Volume, by material and method

LaTaO4 (Pbca). Calculations give 13.63 Å³/atom with GGA-PBEsol, 13.83 Å³/atom with HSE and 13.85 Å³/atom with r²SCAN. Measurements give 13.66 Å³/atom (diffraction).

Sm3Re2O9 (P-1). Calculations give 12.95 Å³/atom with r²SCAN. Experiment gives 12.95 Å³/atom (diffraction).

Na2Ta4O11 (R-3c). Calculations give 11.94 Å³/atom with HSE, 12.02 Å³/atom with r²SCAN and 11.69 Å³/atom with DFT-LDA. In the lab it is 11.92 Å³/atom (293 K, diffraction) and 11.99 Å³/atom (diffraction).

Ni(N2H4)3(NO3)2 (P-3c1). Calculations give 7.66 Å³/atom with r²SCAN+rVV10. Measurements give 7.96 Å³/atom (150 K, diffraction).